1. Na2CaOF2 [P4/mmm], +1% biaxial strain parallel to (001): PBEsol energy relative to the unstrained cell 0.701 meV/atom, mean in-plane stress, positive in tension 0.983 GPa
2. ScGaN2 [P-4m2], +3% strain applied along the [100] axis: GW (G0W0@PBEsol) theoretical smallest direct gap 3.581 eV
3. GaAlN2 [Pm]: r2SCAN (remark: doubtful: it includes the strain energy of another functional's geometry) formation energy -1.2 eV/atom
4. BiSbS3, 2D sheet: HSE06 (remark: doubtful) ionization energy 6.4 eV
5. HfWCN [R3m]: PET-OMat-S (machine-learned potential) volume 11 Å³/atom
6. HfMoZr2Te8, 2D sheet: r2SCAN (remark: doubtful) work function 5.1 eV
7. MnCo2NiB4 [Pm]: MACE-MPA-0 (machine-learned potential) lowest optical phonon at the zone centre (negative if imaginary) 162.1 cm⁻¹
8. Pb2HfZrO6 [P4/mmm], on the lattice of Pb2HfTiO6: PBE theoretical smallest direct gap 2.444 eV
9. TiNbSi4 [Amm2]: PBE volume 15 Å³/atom
10. PbSnS2 [R-3m]: LDA (remark: without LO-TO splitting) highest zone-center phonon frequency 232 cm-1
11. SnZrO3 [Pm-3m], external pressure of 5 GPa: BLYP (remark: without LO-TO splitting) highest zone-center phonon frequency 552 cm-1
12. Si2CGe [P3m1], external pressure of 6 GPa: PBEsol theoretical band gap 0.0 eV
13. Co2PdPtCu4 [P4mm], fixed Co2NiPtCu4 cell: PBE theoretical band gap 0.0 eV
14. double perovskite Cs2AgSbCl6, -2% strain applied along the [001] axis: PET-OMAD-S (machine-learned potential) volume 29 Å³/atom; vs experiment: unstrained Cs2AgSbCl6 (Fm-3m): volume = 30.32 Å³/atom (213 K, diffraction)
15. Sr2PdO3 [Immm], +2% strain applied along the [001] axis: PBEsol volume 15 Å³/atom; vs experiment: unstrained Sr2PdO3 (Immm): volume = 15.05 Å³/atom (diffraction)
16. Cu2MnSnTe4 [I-42m], external pressure of 4 GPa: PBEsol lattice constant a 5.947 Å, lattice constant c 11.90 Å, density 6.399 g/cm³, mean distance to the nearest neighbour 2.537 Å, mean distance from the Sn site to its 4 nearest neighbours 2.781 Å; vs experiment: Cu2MnSnTe4 (tetragonal, I-42m) at ambient pressure: a = 6.049, c = 12.098 Å
17. CsAgPb2Br6 [P4/mmm]: PBEsol volume 39 Å³/atom
18. WSeTe [P-6m2], -1.5% biaxial strain parallel to (0001): PBE+D3(BJ) (remark: doubtful) static dielectric constant 17
19. ScAlN2 [R-3m]: PBEsol theoretical band gap 0.4 eV
20. Ti2WRu3 [Cmmm], -0.5% strain applied along the [100] axis: PBE longest distance from Ti to its first shell of neighbours 2.671 Å, mean transverse strain 0.177 %
21. 2H-WS2: rVV10 lowest optical phonon at the zone centre (negative if imaginary) 23.95 cm⁻¹
22. Zr2NbN3 [Immm]: MACE-MPA-0 (machine-learned potential) volume 12 Å³/atom
23. FeSi-type CoSi, +3.6% biaxial strain parallel to (001): MACE-MPA-0 (machine-learned potential) (remark: without LO-TO splitting) highest zone-center phonon frequency 397 cm-1; vs experiment: unstrained CoSi (B20 cubic, P213): highest zone-centre phonon = 423.4 cm⁻¹ (single crystal, 40 K, inelastic neutron scattering)
24. HgZn3Se2Te2 [Pmm2], +0.5% strain applied along the [100] axis: Stillinger-Weber (force field) lowest optical phonon at the zone centre (negative if imaginary) 51.92 cm⁻¹
25. InF3 [Pm-3m], -3.6% biaxial strain parallel to (001): r2SCAN theoretical smallest direct gap 5.717 eV; vs experiment: unstrained InF3 (R-3c): band gap = 8.2 eV
26. LiBe2BO3F2 [R32]: SevenNet-l3i5 (machine-learned potential) volume 10 Å³/atom
27. YAl2GaN4 [Cmmm], +4.5% biaxial strain parallel to (010): PBE volume 11 Å³/atom
28. BaAl2HfO6 [P21/m]: MACE-MPA-0 (machine-learned potential) volume 14 Å³/atom
29. In3Al2GaSe6, 2D sheet, ε_biax = +0.75% in plane: PBE0@PBE theoretical smallest direct gap 3.308 eV
30. BaFBr [F-43m], external pressure of 4 GPa: SevenNet-0+D3(BJ) (machine-learned potential) elastic constant C11 64.33 GPa, elastic constant C12 37.95 GPa, elastic constant C44 -40.43 GPa
31. rock salt InN: HSE06 theoretical band gap 1.0 eV; vs experiment: InN (P63mc): band gap = 0.7 eV (photoluminescence)
32. monoclinic HfO2 [P2_1/c]: PBE theoretical smallest direct gap 4.102 eV; vs experiment: smallest direct gap = 5.61 eV (monoclinic, powder, 300 K, diffuse reflectance)